In experiments on HfV2 (Fd-3m), the volume is 16.80 Å³/atom (diffraction). Within PET-OMAD-S (machine-learned potential), C15 HfV2 (space group Fd-3m, #227) is found to have an average volume per atom of 15.7 A^3/atom.
Within r2SCAN, a sheet of In3Se2S (+0.5% biaxial strain in its plane) (remark: doubtful) is found to have an E_vac − E_CBM of 4.42 eV.